r2SCAN+rVV10 gives rhombohedral As₄Te₃ (R3̄m) a mean atomic volume of 26.0 Å³/atom. HSE06 predicts that orthorhombic Y₃GaO₆ (Cmc2₁) has a mean atomic volume of 13.2 Å³/atom. r2SCAN gives tetragonal Ru₅Ir₄ (I4/mmm) a mean atomic volume of 13.8 Å³/atom. r2SCAN gives tetragonal Ti₄CrBi₂ (I4/mcm) a mean atomic volume of 20.2 Å³/atom. r2SCAN gives rhombohedral NbVC₂ (R3̄m) a mean atomic volume of 10.1 Å³/atom. r2SCAN predicts that orthorhombic Y₆MgNi₂ (Immm) has a mean atomic volume of 25.9 Å³/atom. r2SCAN predicts that Na2Zn3Al (R-3m) has a mean atomic volume of 18.6 Å³/atom. r2SCAN gives orthorhombic SrNb₂O₆ (C222₁) a mean atomic volume of 13.1 Å³/atom. Measurements on SrNb2O6 (P21/c) find a volume of 13.18 Å³/atom (diffraction).